First-principles data

## RhCu2Al4 (Cmmm, No. 65)
PET-OMat-S (machine-learned potential) results
volume: 14.5 Å³/atom

## Cd4SeSPo2 (Fmm2)
PBEsol results
volume: 31.5 Å³/atom

## La2TbAg (I4/mmm, No. 139)
MACE-MPA-0 (machine-learned potential) results
volume: 30.8 Å³/atom

## Mn2NiIn3 (P4/mmm, No. 123), (110) in-plane biaxial strain of +3%
PBEsol results
volume: 16.6 Å³/atom

## Ru5RhPt2 (P3m1), +2.25% uniaxial strain along [11-20]
PET-OMAD-S (machine-learned potential) results
volume: 13.9 Å³/atom

## AlInTe3 (R3m)
PET-OMat-S+D3(BJ) (machine-learned potential) results
volume: 30.7 Å³/atom

## ruthenium dioxide (RuO2) (P42/mnm, No. 136), (110) in-plane biaxial strain of +1%
PBEsol results
volume: 10.4 Å³/atom
experimental value: unstrained RuO2 (P42/mnm): volume 10.46 Å³/atom (diffraction)

## K3O4F (I4/mmm)
r2SCAN results
volume: 17.2 Å³/atom